Ge2STe (R3m, rhombohedral), +1.5% (0001) biaxial strain | rev-vdW-DF2 | lattice parameter a 4.072 Å | c 20.16 Å | density 5.248 g/cm^3 | ⟨dNN⟩ 2.731 Å | shortest S–X distance (X in the first shell) 2.629 Å | first-shell S bond distance (max.) 2.629 Å
GaAlN2 (R3m) | DFT (PBEsol) | lattice parameter a 3.140 Å | c 15.38 Å | density 4.730 g/cm^3 | ⟨dNN⟩ 1.906 Å | shortest Al–X distance (X in the first shell) 1.889 Å | first-shell Al bond distance (max.) 1.909 Å
alpha-cristobalite SiO2 | DFT (PBEsol) | lattice parameter a 5.047 Å | c 7.038 Å | density 2.226 g/cm^3 | ⟨dNN⟩ 1.620 Å [lab value: a = 4.978, c = 6.948 Å (single crystal, single-crystal X-ray diffraction), density = 2.26 g/cm³ (cristobalite, X-ray density, phase in fly ash sintered at 1200 C, X-ray diffraction)]
ZnHgSSe (P3m1, trigonal) | DFT (PBEsol) | lattice parameter a 4.024 Å | c 6.785 Å | density 6.581 g/cm^3 | ⟨dNN⟩ 2.441 Å
ZnMgSe2 (R3m, rhombohedral) | DFT (PBEsol) | lattice parameter a 4.084 Å | c 20.14 Å | density 4.242 g/cm^3 | ⟨dNN⟩ 2.473 Å
wurtzite CdS (P63mc, hexagonal), 4.5 GPa | DFT (PBEsol) | lattice parameter a 4.042 Å | c 6.587 Å | density 5.149 g/cm^3 | ⟨dNN⟩ 2.473 Å | shortest S–X distance (X in the first shell) 2.473 Å | first-shell S bond distance (max.) 2.476 Å [lab value: CdS (hexagonal, P63mc) at ambient pressure: density = 4.82 g/cm³ (298 K); CdS (wurtzite, P63mc) at ambient pressure: a = 4.135, c = 6.749 Å (from (10-10) surface unit mesh, LEED intensity analysis)]
wurtzite ZnO (P63mc), +2.4% biaxial strain in the (0001) plane | DFT (PBEsol) | lattice parameter a 3.309 Å | c 5.080 Å | density 5.611 g/cm^3 | ⟨dNN⟩ 1.987 Å | shortest Zn–X distance (X in the first shell) 1.987 Å | first-shell Zn bond distance (max.) 1.993 Å [lab value: unstrained ZnO (wurtzite, P63mc): a = 3.25, c = 5.213 Å (298 K); unstrained ZnO (zincite, P63mc): density = 5.606 g/cm³]
LiInO2 (I41/amd), -1% biaxial strain in the (001) plane | DFT (PBEsol) | lattice parameter a 4.296 Å | c 9.431 Å | density 5.868 g/cm^3 | ⟨dNN⟩ 2.154 Å | shortest In–X distance (X in the first shell) 2.154 Å | first-shell In bond distance (max.) 2.193 Å [lab value: unstrained LiInO2 (I41/amd): a = 4.312, c = 9.342 Å (single crystal, diffraction)]
Al2GaP3 (I-4m2, tetragonal), -0.8% uniaxial deformation along [001] | DFT (PBEsol) | lattice parameter a 3.874 Å | c 16.23 Å | density 2.954 g/cm^3 | ⟨dNN⟩ 2.362 Å | shortest Al–X distance (X in the first shell) 2.362 Å | first-shell Al bond distance (max.) 2.365 Å
Be2CaAs2 (P-3m1, trigonal) | DFT (PBEsol) | lattice parameter a 3.851 Å | c 6.735 Å | density 3.991 g/cm^3 | ⟨dNN⟩ 2.435 Å [lab value: a = 3.876 Å (Guinier powder X-ray diffraction)]
MoTiN (I-4m2, tetragonal) | r2SCAN meta-GGA | lattice parameter a 4.239 Å | c 7.934 Å | density 7.352 g/cm^3 | ⟨dNN⟩ 2.087 Å
hexagonal MgB2, -2.4% (11-20) biaxial strain | DFT (PBEsol) | lattice parameter a 3.014 Å | c 3.408 Å | density 2.804 g/cm^3 | ⟨dNN⟩ 1.968 Å | shortest Mg–X distance (X in the first shell) 2.421 Å | first-shell Mg bond distance (max.) 2.456 Å [lab value: unstrained MgB2 (P6/mmm): a = 3.086, c = 3.524 Å (powder, 298 K, X-ray diffraction); unstrained MgB2 (hexagonal, P6/mmm): density = 2.63 g/cm³ (theoretical density)]
AlB2-type TaB2 (P6/mmm, hexagonal) | DFT (PBEsol) | lattice parameter a 3.088 Å | c 3.288 Å | density 12.39 g/cm^3 | ⟨dNN⟩ 1.997 Å [lab value: a = 3.098, c = 3.225 Å (C32 (AlB2 type)), density = 12.54 g/cm³ (hexagonal, theoretical density from lattice)]
Ni2Ga3 (P-3m1) | DFT (PBEsol) | lattice parameter a 4.010 Å | c 4.848 Å | density 8.034 g/cm^3 | ⟨dNN⟩ 2.416 Å [lab value: a = 4.054, c = 4.882 Å (β', trigonal or hexagonal)]
AgCs2SbCl6 double perovskite (Fm-3m, cubic) | r2SCAN meta-GGA | lattice parameter a 10.69 Å | density 3.846 g/cm^3 | ⟨dNN⟩ 2.881 Å [lab value: a = 10.701 Å (powder X-ray diffraction)]
tetragonal LaC2 (I4/mmm) | DFT (PBEsol) | lattice parameter a 3.892 Å | c 6.529 Å | density 5.472 g/cm^3 | ⟨dNN⟩ 1.735 Å | shortest La–X distance (X in the first shell) 2.617 Å | first-shell La bond distance (max.) 2.827 Å [lab value: a = 3.93, c = 6.57 Å (CaC2 type), density = 5.35 g/cm³ (α, tetragonal, X-ray)]